DFT results

Calculations on tetragonal Mg4Sb2O (I4/mmm, #139) (on the lattice of Mg4Bi2O) with r2SCAN (remark: without LO-TO splitting) yield a top zone-centre optical mode of 360 cm⁻¹.
With r2SCAN+D3(BJ), we obtain for AuGaTe2 (P1) (+1% biaxial strain in the (001) plane) a wavenumber of the lowest-lying optical phonon at the Brillouin zone centre (negative if imaginary) of 27.63 cm⁻¹.
Calculations on tetragonal KAu2SbSe4 (I-42m, #121) (on the lattice of KAg2SbSe4) with HISS yield a computed VBM–CBM gap of 0.00 eV.
Calculations on trigonal RbLiZnTe2 (P3m1, #156) with r2SCAN (remark: doubtful) yield a static ε_r of 9.6.
Calculations on rhombohedral BaBiO3 (barium bismuth oxide) (R3, #146) with PBEsol yield a computed minimum direct band gap of 1.672 eV.
With non-SCC DFTB (tight binding), we obtain for monoclinic SiO2 (silicon(IV) oxide) (P21/c, #14) (-2.4% biaxial strain in the (001) plane) a cell volume per atom of 12.8 Å³/atom. Experimentally, unstrained SiO2 (P3121) has a volume of 12.58 Å³/atom (diffraction).
Calculations on tetragonal VIr2Zn (P4/mmm, #123) with r2SCAN+rVV10 yield a mean density of states in a window of roughly ±0.2 eV centred on E_F of 0.722 states/eV per atom and an average electron speed at the Fermi level of 5.043 10⁵ m/s.
Calculations on orthorhombic Ca2Pd2CoNiP4 (C222, #21) with PET-OMat-S (machine-learned potential) yield a compression modulus of 112 GPa.
Calculations on tetragonal TiNiIrSn (I-4m2, #119) (on the lattice of TiIrRhSn) with AM05 (remark: doubtful: the average over energy may be far from the value at the Fermi level itself, and can even change the other way) yield a mean density of states in a window of roughly ±0.2 eV centred on E_F of 0.722 states/eV per atom, an average electron speed at the Fermi level of 1.598 10⁵ m/s and a spin polarisation near the Fermi level of -4.42 %.
With PBEsol, we obtain for monoclinic Rb2BiSbO4 (C2, #5) (+1.5% uniaxial strain along [100]) a wavenumber of the lowest-lying optical phonon at the Brillouin zone centre (negative if imaginary) of 53.50 cm⁻¹, a ⟨ε_∞⟩ of 3.915 and a long-wavelength index of refraction (isotropic average) of 1.979.
With HSE06, we obtain for In4PAsSb2 (Cm) a cell volume per atom of 31.0 Å³/atom.
With N12, we obtain for Cu3Se2 (R32) a mean density of states in a window of roughly ±0.2 eV centred on E_F of 0.759 states/eV per atom.
With HSE06, we obtain for tetragonal BaNa2La (P4/mmm, #123) a computed VBM–CBM gap of 0.00 eV.
With PBEsol, we obtain for tetragonal Na2TlNbO4 (I-42m, #121) (-3% biaxial strain in the (001) plane) a strain energy per atom of 4.584 meV atom⁻¹ and an average in-plane normal stress (+ tensile, − compressive) of -1.250 GPa.
Calculations on PtSSe (C2/m) (+2.4% biaxial strain in the (100) plane) with optPBE-vdW yield a computed VBM–CBM gap of 0.51 eV.
Calculations on rhombohedral Mg2LaNbO6 (R3, #146) with HISS yield a computed minimum direct band gap of 6.236 eV.
Calculations on rhombohedral YAgOS (R-3m, #166) with PBEsol yield an orientationally averaged effective hole mass (harmonic average) of 1.324 m_e, an isotropic shear modulus μ (Hill approximation) of 45.30 GPa, a VRH Young's modulus of 119.4 GPa, a c11 of 162.1 GPa and a c12 of 88.77 GPa.
With MACE-MPA-0 (machine-learned potential), we obtain for In4BN4Sb (R3m) (at 3 GPa) a cell volume per atom of 16.7 Å³/atom.
Calculations on tetragonal SrSnC (P4/nmm, #129) with PBEsol yield a compression modulus of 53 GPa.
With AM05+SOC, we obtain for L21 NbRu2Al a cell volume per atom of 14.3 Å³/atom. When it is measured, the volume is 14.43 Å³/atom (diffraction).
With MACE-MPA-0 (machine-learned potential), we obtain for trigonal PtNiCuAl3 (P3m1, #156) an isotropic shear modulus μ (Hill approximation) of 34.14 GPa, a VRH Young's modulus of 95.59 GPa, a c11 of 242.3 GPa, a c12 of 128.7 GPa, a c13 of 103.7 GPa and a c33 of 276.0 GPa.
Calculations on trigonal SrInO6I (P312, #149) with GAM yield a compression modulus of 82 GPa.
Calculations on ZrIrAl (P63/mmc) with r2SCAN yield a cell volume per atom of 17.3 Å³/atom.
Calculations on monoclinic Ag3TlBi2O6 (C2/m, #12) with MACE-MPA-0 (machine-learned potential) (remark: doubtful: the cell and its end members may not have kept one structure) yield a mixing energy relative to AgTlO2 and AgBiO2 in the R-3m structure of -11.93 meV atom⁻¹.